When NaLiGa2Si4O12 in C2 is calculated with r²SCAN+rVV10, the enthalpy of formation is -2.75 eV/atom.

When Ba8Sr7WO32 in P1, no. 1 is calculated with DFT (r2SCAN), the enthalpy of formation is -2.06 eV/atom.

We ran DFT (r2SCAN) on Co3CsO6 in C2/m, no. 12 and found that its enthalpy of formation is -1.38 eV/atom.

We ran DFT (r2SCAN) on Pt7Ni5 in C2/m, no. 12 and found that its volumetric mass density is 16.85 g cm⁻³, its E_hull (compound itself excluded from the hull) is 45 meV atom⁻¹, its E_coh is 5.34 eV/atom and its density of states at the Fermi energy is 0.92 per eV per atom.

We ran DFT (r2SCAN) on ordoñezite (zinc antimonate) and found that its enthalpy of formation is -1.60 eV/atom.

We ran hybrid DFT (HSE06) on Zn2Si2SbAs3 in C2, no. 5 and found that its calculated minimum direct band gap is 1.38 eV and its calculated electronic band gap E_g with SOC included is 1.28 eV.

When HfSnO4 in Cmmm is calculated with DFT (r2SCAN), the calculated minimum direct band gap is 3.05 eV.

We ran r²SCAN+U on a neutral Ti monovacancy (V_Ti) in Ti4MnNiZnMgO12 in P1, no. 1 and found that its M_tot(with vacancy) − M_tot(pristine) is 0.00 μB.

When Ba7TiTa8O16N8 in Pm is calculated with DFT (r2SCAN), the highest magnetic moment on any atom is 1.05 μB, the net magnetization is 0.00 T and the energy advantage of parallel spin alignment over the best alternative arrangement is -9 meV per magnetic atom.

When V2ScO4 in I41/amd, no. 141 is calculated with DFT (r2SCAN), the highest magnetic moment on any atom is 1.80 μB, the net magnetization is 0.00 T, the absolute value of the spin polarization at E_F is 0.00 % and the energy advantage of parallel spin alignment over the best alternative arrangement is -115 meV per magnetic atom.

We ran DFT (r2SCAN) on the (001) surface of Al2Fe2LaB in P4/mmm, no. 123 (remark: on (001), next to La) and found that its dissociation barrier of adsorbed CH4 (r2SCAN) is 0.65 eV, its dissociative adsorption barrier of gas-phase CH4 (r2SCAN) is 0.469 eV and its TS energy for CH4 bond scission calculated with the r2SCAN meta-GGA is 0.47 eV.

When the (10-2) surface of Ca3TeO6 (calcium orthotellurate) in P21/c, no. 14 is calculated with DFT (r2SCAN), the VBM depth below vacuum is 4.94 eV.

When GeTe2 in I-42d is calculated with hybrid DFT (HSE06), the calculated E_g is 0.79 eV. In experiments on GeTe2 (amorphous), the optical gap is 0.85 eV (film, as-deposited by vacuum evaporation, Tauc plot).

When Ti47ReIn16 in Cm is calculated with DFT (r2SCAN) (remark: the magnetic order is undecided), the magnetization M is 0.04 Bohr magnetons per atom.

When MgSnN2 (magnesium tin nitride) in I41/amd, no. 141 is calculated with hybrid DFT (HSE06), the calculated E_g is 2.95 eV. When MgSnN2 (alloy, Fm-3m) is measured, the band gap is 2.3 eV.

We ran r²SCAN+rVV10 on Pb3SrS4 in R-3m, no. 166 and found that its enthalpy of formation is -1.12 eV/atom.